First-principles data

We ran r2SCAN+rVV10 with HSE06 band edges on Ni(111) on GeO2(110) (rutile structure) and found that its n-type Schottky barrier height is 1.29 eV. When a film of PdAs$_{2}$(110) on BaSnO$_{3}$(110), fit 2 is calculated with r2SCAN+rVV10 (remark: this method failed a lab check: work of separation), the interface separation energy is 1.39 J/m². When a film of ferroelectric orthorhombic HfO$_{2}$(210) on CuAlS$_{2}$(101) is calculated with r2SCAN+rVV10, the interface separation energy is 1.89 J/m², the shortest film–substrate distance is 1.83 Å and the potential step due to the interface dipole is -1.94 eV. When a film of KZnF$_{3}$(100) on cubic PbTiO$_{3}$(100) is calculated with r2SCAN+rVV10, the interface separation energy is 1.62 J/m², the shortest film–substrate distance is 2.08 Å and the potential step due to the interface dipole is -1.96 eV. We ran r2SCAN+rVV10 with HSE06 band edges on a Zr$_{5}$Ge$_{3}$(10$\bar{1}$0) contact on orthorhombic SrZrO$_{3}$(001) (remark: this method failed a lab check: a barrier's change between two metals on one substrate) and found that its n-type Schottky barrier height is 0.564 eV and its p-type Schottky barrier height is 4.74 eV. We ran r2SCAN+rVV10 with HSE06 band edges on the KCl(100)/Na$_{2}$Te(111) heterointerface and found that its valence band offset of KCl with respect to Na$_{2}$Te is -3.12 eV and its conduction band offset of KCl with respect to Na$_{2}$Te is 0.752 eV. We ran HSE06 + spin-orbit coupling on a Hg$_{x}$Zn$_{1-x}$Te (x = 0.6875)/Hg$_{0.375}$Cd$_{0.625}$Se$_{0.625}$Te$_{0.375}$ heterostructure on a (001) CdTe substrate and found that its conduction band offset of Hg$_{0.375}$Cd$_{0.625}$Se$_{0.625}$Te$_{0.375}$ with respect to Hg$_{0.6875}$Zn$_{0.3125}$Te is -0.130 eV, its valence band offset of Hg$_{0.6875}$Zn$_{0.3125}$Te with respect to Hg$_{0.375}$Cd$_{0.625}$Se$_{0.625}$Te$_{0.375}$ is 0.346 eV, its calculated E$_{g}$(Hg$_{0.6875}$Zn$_{0.3125}$Te) is 0.176 eV and its calculated E$_{g}$(Hg$_{0.375}$Cd$_{0.625}$Se$_{0.625}$Te$_{0.375}$) is 0.393 eV. We ran r2SCAN+rVV10 with HSE06 band edges on the ZnSe(110)/InGaN$_{2}$(100) [wurtzite (11-20)] heterointerface, fit 2 and found that its valence band offset of ZnSe with respect to InGaN$_{2}$ is 0.319 eV and its conduction band offset of ZnSe with respect to InGaN$_{2}$ is 1.07 eV. When the NaBr(100)/Ba$_{2}$NF(10$\bar{1}$4) heterointerface is calculated with r2SCAN+rVV10 with HSE06 band edges, the valence band offset of NaBr with respect to Ba$_{2}$NF is -2.82 eV and the conduction band offset of NaBr with respect to Ba$_{2}$NF is 0.682 eV. When the SiS$_{2}$(100)/CdTe(111)B heterointerface is calculated with r2SCAN+rVV10 with HSE06 band edges, the valence band offset of SiS$_{2}$ with respect to CdTe is -2.17 eV and the conduction band offset of SiS$_{2}$ with respect to CdTe is 0.411 eV. When a film of ScNbO$_{4}$(110) on cubic CdS(110) is calculated with r2SCAN+rVV10, the interface separation energy is 0.475 J/m², the shortest film–substrate distance is 2.25 Å and the potential step due to the interface dipole is -0.287 eV. When a hexagonal C(0001) contact on BaSnO$_{3}$(100) is calculated with r2SCAN+rVV10 with HSE06 band edges (remark: this method failed a lab check: a barrier's change between two metals on one substrate), the n-type Schottky barrier height is 0.749 eV and the p-type Schottky barrier height is 1.84 eV. We ran HSE06 + spin-orbit coupling on an In$_{x}$Ga$_{1-x}$N (x = 0.125)/Al$_{x}$Ga$_{1-x}$N (x = 0.25) heterostructure on a (10$\bar{1}$0) GaN substrate (remark: this method failed a lab check: barrier for holes) and found that its valence band offset of In$_{0.125}$Ga$_{0.875}$N with respect to Al$_{0.25}$Ga$_{0.75}$N is 0.307 eV. When (Al,Lu)O$_{x}$-inserted amorphous SiO$_{2}$/HfO$_{2}$ (inserted cations: 75% Al, 25% Lu) is calculated with r2SCAN meta-GGA (remark: a learned potential made the glass), the added stack thickness Δt is 2.08 Å and the ΔE per cation vs. crystalline oxide is 0.330 eV. We ran r2SCAN+rVV10 with HSE06 band edges on the ZnO(11$\bar{2}$0)/ScAl$_{3}$N$_{4}$(010) [wurtzite (11-20)] heterointerface and found that its valence band offset of ZnO with respect to ScAl$_{3}$N$_{4}$ is -0.338 eV and its conduction band offset of ZnO with respect to ScAl$_{3}$N$_{4}$ is -2.86 eV. When the InP(100)/Mg$_{3}$NF$_{3}$(100) heterointerface is calculated with r2SCAN+rVV10 with HSE06 band edges, the valence band offset of InP with respect to Mg$_{3}$NF$_{3}$ is 1.95 eV and the conduction band offset of InP with respect to Mg$_{3}$NF$_{3}$ is -2.15 eV. We ran r2SCAN+rVV10 on a film of ScPt$_{3}$(100) on CaS(100), fit 2 (remark: this method failed a lab check: work of separation) and found that its interface separation energy is 1.35 J/m². When Hf6BSb2 (space group P-62m) is calculated with r2SCAN meta-GGA, the exothermicity of the reaction with Mg(s) is 0.00 eV per Mg atom and the relative mass increase Δm/m$_{0}$ for the first Mg uptake step is 0.0 %. We ran r2SCAN+rVV10 with HSE06 band edges on the BeO(10$\bar{1}$0)/MgF$_{2}$(110) heterointerface, fit 2 and found that its valence band offset of BeO with respect to MgF$_{2}$ is 2.32 eV and its conduction band offset of BeO with respect to MgF$_{2}$ is 2.29 eV. We ran r2SCAN meta-GGA on intermetallic Ta$_{2}$Mn (space group I4/mcm) and found that its magnetization M is 0.46 μ_B/atom. When a film of Ti(10$\bar{1}$0) on MgO(100) is calculated with r2SCAN+rVV10 (remark: this method failed a lab check: work of separation), the interface separation energy is 1.77 J/m². When a GaN/In$_{x}$Ga$_{1-x}$N (x = 0.125) heterostructure on a (10$\bar{1}$0) GaN substrate is calculated with HSE06 + spin-orbit coupling, the conduction band offset of In$_{0.125}$Ga$_{0.875}$N with respect to GaN is -0.308 eV, the calculated E$_{g}$(GaN) is 3.22 eV and the calculated E$_{g}$(In$_{0.125}$Ga$_{0.875}$N) is 2.77 eV. When a film of AuZn(100) on SrO(100) is calculated with r2SCAN+rVV10 (remark: this method failed a lab check: work of separation), the interface separation energy is 1.23 J/m². We ran r2SCAN meta-GGA on InGa3O6 (space group P-1) and found that its calculated band gap is 2.64 eV. As measured, In0.5Ga1.5O3 (alloy, monoclinic beta-Ga2O3 type (dominant), C2/m) has a band gap of 4.55 eV (film). We ran r2SCAN+rVV10 with HSE06 band edges on a vertical MgAl$_{2}$S$_{4}$/SnSe$_{2}$ heterostructure of monolayers and found that its conduction band offset of MgAl$_{2}$S$_{4}$ with respect to SnSe$_{2}$ is 2.13 eV. We ran r2SCAN meta-GGA on magnesium hafnium indium boride (Mg$_{2}$HfInB$_{4}$) (space group P$\bar{6}$m2) and found that its E$_{f}$ is -0.46 eV atom⁻¹. We ran r2SCAN+rVV10 with HSE06 band edges on a Ti$_{3}$InN(111) contact on AlN(0001)A, fit 2 (remark: this method failed a lab check: a barrier's change between two metals on one substrate) and found that its n-type Schottky barrier height is 2.24 eV and its p-type Schottky barrier height is 3.40 eV. When AuGa$_{2}$/InAs(001) is calculated with r2SCAN with HSE06 band edges (remark: this method failed a lab check: a barrier's change between two contacts on one III–V crystal; this method failed a lab check: a barrier's change between two nitrides or other such compounds on Si or Ge), the n-type Schottky barrier height is -0.299 eV and the p-type Schottky barrier height is 0.549 eV. We ran r2SCAN+rVV10 with HSE06 band edges on P42/mnm SnO2(100) on Ia-3 Sc2O3(100) and found that its valence band offset of SnO$_{2}$ with respect to Sc$_{2}$O$_{3}$ is -0.824 eV and its conduction band offset of SnO$_{2}$ with respect to Sc$_{2}$O$_{3}$ is -3.66 eV. When 6H SiC(0001)B on Pmc21 AlGaN2(010) [wurtzite (10-10)], fit 2 is calculated with r2SCAN+rVV10, the shortest film–substrate distance is 1.63 Å. When bilayer ZrSiTe is calculated with r2SCAN+rVV10, the normal stiffness is 38.8 GPa/nm, the interlayer shear force constant per unit area is 38.2 GPa/nm and the vertical distance between the layers' facing surface atoms is 2.96 Å. We ran r2SCAN+rVV10 on a film of CaSe(100) on hexagonal CdS(10$\bar{1}$0) and found that its interface separation energy is 0.498 J/m², its shortest film–substrate distance is 2.81 Å and its potential step due to the interface dipole is -1.42 eV.